First-principles data

antifluorite magnesium germanide; LDA; volume 21.1 Å³ per atom
CdAg in Pm-3m; PBEsol; Poisson's ratio (Hill average) 0.399
cubic gallium oxide Ga₃O₄ in Fd-3m, cubic; LDA; density of states within about 0.4 eV of the Fermi level 0.206 states/eV per atom
B2 iron monoaluminide; PBE; magnetic moment 0.35 μB per atom
tetragonal Hf₄Sr₂PbBaO₁₂ in I4/mmm, tetragonal, -0.5% biaxial strain in the (001) plane; PET-OMat-S (machine-learned potential); volume 14.3 Å³ per atom
monoclinic vanadium tantalum carbide V₂Ta₃C₅ in C2/m, monoclinic; r²SCAN; density of states within about 0.2 eV of the Fermi level 0.458 states/eV per atom
monoclinic barium lanthanum bismuth chloride BaLaBiCl₈ in C2, monoclinic, +2% uniaxial strain along [010], other dimensions held; HSE06@PBE; theoretical smallest direct gap 4.391 eV
trigonal cadmium manganese selenide CdMnSe₂ in P3m1, trigonal, on the lattice of CdZnSe2; rSCAN; magnetic moment 1.25 μB per atom
Ga2NP in P3m1, +2.4% uniaxial strain along [0001]; r²SCAN; density of states within about 0.2 eV of the Fermi level 0.075 states/eV per atom; energy relative to the unstrained cell 6.989 meV/atom; uniaxial stress, positive in tension 5.796 GPa
orthorhombic HZO in Cmmm, orthorhombic; MACE-MPA-0 (machine-learned potential); volume 13.0 Å³ per atom
tetragonal Ga₅P₂As₃ in I-4m2, tetragonal, +0.5% uniaxial strain along [100]; PET-OMAD-S+D3(BJ) (machine-learned potential); volume 21.0 Å³ per atom
orthorhombic intermetallic NbRh in Pmma, orthorhombic, -2% uniaxial strain along [010]; r²SCAN (remark: doubtful); energy relative to the unstrained cell 6.897 meV/atom
zinc-blende indium(III) arsenide in F-43m, cubic, -0.75% uniaxial strain along [111]; GFN1-xTB (tight binding) (remark: without LO-TO splitting); highest zone-center phonon 230 cm⁻¹; vs measured: unstrained InAs (zincblende, F-43m): highest zone-centre phonon 217.4 cm⁻¹ (300 K, polarized micro-Raman)
cubic calcium tin lead oxide Ca₂SnPbO₆ in Fm-3m, cubic; r²SCAN; electron effective mass 0.16 electron masses
cubic intermetallic YCd in Pm-3m, cubic; PBEsol (remark: without LO-TO splitting); highest zone-center phonon 129 cm⁻¹
Ba2OI2 in Ibam, -0.75% biaxial strain in the (001) plane; PET-MAD-S 1.6 (machine-learned potential); energy relative to the unstrained cell 0.645 meV/atom; mean in-plane stress, positive in tension -0.372 GPa
cubic intermetallic VMn₂Al in Pm-3m, cubic; LDA (remark: doubtful: it includes the strain energy of another functional's geometry); energy relative to the Fm-3m order 26.57 meV/atom
orthorhombic Hf₂Al₃C₂N₃ in Imm2, orthorhombic; LAK (remark: doubtful: it includes the strain energy of another functional's geometry); formation energy -0.99 eV per atom
Cr3Si-type AlMo₃, +1.2% biaxial strain in the (001) plane; PET-OMAD-S (machine-learned potential); volume 15.1 Å³ per atom
cubic cesium ytterbium fluoride Cs₃YbF₆ in Fm-3m, cubic; PBE (remark: doubtful); mean distance to the nearest neighbour 2.511 Å; mean distance from the Yb site to its 6 nearest neighbours 2.165 Å
rhombohedral Os₄GeSi₃ in R3, rhombohedral; PBE; hole mass (harmonic mean over directions) 1.156 m_e
rhombohedral ruthenium iron carbide RuFe₃C₄ in R3, rhombohedral; PET-OMat-S (machine-learned potential) (remark: without LO-TO splitting); highest zone-center phonon 762 cm⁻¹
hexagonal iron ditelluride in P6₃/mmc, hexagonal; LDA; magnetic moment 0.64 μB per atom
rhombohedral lanthanum zirconium bromide LaZrBr₂ in R3m, rhombohedral, +0.5% biaxial strain in the (0001) plane; PBE+D3(BJ); volume 29.0 Å³ per atom
orthorhombic BTO; SCAN; theoretical smallest direct gap 2.778 eV; vs measured: BaTiO3 (tetragonal, P4mm): smallest direct gap 3.05 eV (single crystal, 298 K, from k^2 extrapolation, optical absorption edge)
WO3 in Pm-3m; r2SCAN+SOC; volume 13.7 Å³ per atom; vs measured: WO3 (P21/c): volume 13.22 Å³/atom (diffraction)
Fe7Co in C2/m; MACE-MPA-0 (machine-learned potential) (remark: without LO-TO splitting); highest zone-center phonon 273 cm⁻¹
monoclinic CuKH₂O₂ in C2, monoclinic, at 10 GPa; PW91 (remark: doubtful); hole mass (harmonic mean over directions) 2.931 m_e
tetragonal barium strontium iridium oxide BaSrIrO₄ in I4mm, tetragonal, -1.2% biaxial strain in the (001) plane; MACE-MPA-0 (machine-learned potential); volume 14.9 Å³ per atom
monoclinic Cd₂SSe in Pm, monoclinic; PET-MAD-S 1.6 (machine-learned potential); volume 27.0 Å³ per atom
elpasolite cesium lithium yttrium chloride in Fm-3m, cubic; LDA (remark: doubtful); hole mass (harmonic mean over directions) 1.527 m_e
orthorhombic niobium manganese boride NbMnB₄ in Pmmm, orthorhombic; PBEsol; lattice constant a 3.047 Å; lattice constant b 3.165 Å; lattice constant c 5.207 Å; density 6.319 g/cm³; mean distance to the nearest neighbour 1.922 Å